DFT results

According to rVV10, C8H18N2Te4 (C2/m) (at 0.5 GPa) has a calculated bandgap of 0.52 eV.

According to r2SCAN meta-GGA, intermetallic MnPt6Zn (P4/mmm, tetragonal) has a ΔEf of -0.45 eV per atom.

According to PET-MAD-S 1.6 (machine-learned potential), HgGaAlSe3Te (P1) has a shear modulus (VRH average) of 19.75 GPa, a modulus of elasticity (Hill average) of 49.87 GPa, a polycrystalline Poisson's ratio ν (Hill average) of 0.263, a speed of sound (longitudinal, polycrystalline) of 3.303 km/s, a speed of sound (shear waves, polycrystal) of 1.874 km/s and an elastic Debye temperature θD of 204.5 K.

At the PET-OMat-S (machine-learned potential) level, ReMoPAs3 (Cm, monoclinic) shows a shear modulus (VRH average) of 64.93 GPa, a modulus of elasticity (Hill average) of 168.4 GPa, a polycrystalline Poisson's ratio ν (Hill average) of 0.297, a speed of sound (longitudinal, polycrystalline) of 4.978 km/s, a speed of sound (shear waves, polycrystal) of 2.674 km/s and an elastic Debye temperature θD of 349.9 K.

At the LAK level, GaB2As3 (P63mc) shows a calculated smallest valence-to-conduction band gap at the same k-point of 0.677 eV.

At the r2SCAN meta-GGA level, Cr3Re4 (I4/mmm) (+1.5% shear strain between [100] and [001]) shows an average nearest-neighbour interatomic distance of 2.522 Å, a shortest Re nearest-neighbour distance of 2.545 Å and a distance from rhenium to the furthest atom in its first coordination sphere of 3.188 Å.

According to r2SCAN+rVV10, HfSn4S7Se3 (P3m1) has a volume of 23.8 Å³/atom.

At the HSE06+D3(BJ) level, C24H22N2O4 (P-1) (at 1.5 GPa) shows a volume of 8.2 Å³/atom. In experiments on C24H22N2O4 (P-1) at ambient pressure, the volume is 9.49 Å³/atom (293 K, diffraction).

According to TASK, intermetallic NiSnPd3Al (P-6m2, hexagonal) has a calculated bandgap of 0.00 eV.

At the GGA-PBEsol level, intermetallic CeZnIn (P6_3/mmc, hexagonal) (+2.25% (11-20) biaxial strain, out-of-plane dimension fixed) shows a total magnetic moment per atom of 0.30 Bohr magnetons per atom.

At the HSE06+D3 level, SnPt4S3Se7 (P3m1, trigonal) (-2.25% (0001) biaxial strain, out-of-plane dimension fixed) shows a calculated bandgap of 0.67 eV.

At the HSE06 hybrid DFT level, PbSiAs2 (I-42d, tetragonal) shows a calculated smallest valence-to-conduction band gap at the same k-point of 0.490 eV.

At the MGGAC level, the scandium titanium oxide Sc3TiO (Pm-3m, cubic) (remark: not the ground state) shows a DOS near EF (about ±0.2 eV) of 0.796 states/eV per atom and a spin polarization near the Fermi level of -38.45 %.

According to DFT-LDA, intermetallic YFe2Al2 (I4/mmm, tetragonal) (magnetic ordering: ferromagnetic) (remark: doubtful: it includes the strain energy of another functional's geometry) has a ΔEf of -0.22 eV per atom.

According to GGA-PBEsol, intermetallic CoMn (P4/mmm, tetragonal) has a speed of sound (shear waves, polycrystal) of 4.326 km/s and an elastic Debye temperature θD of 656.0 K.

According to MS1, the mercury manganese sulfide HgMn6S7 (I-4m2, tetragonal) (remark: doubtful: it includes the strain energy of another functional's geometry) has a ΔEf of -0.75 eV per atom.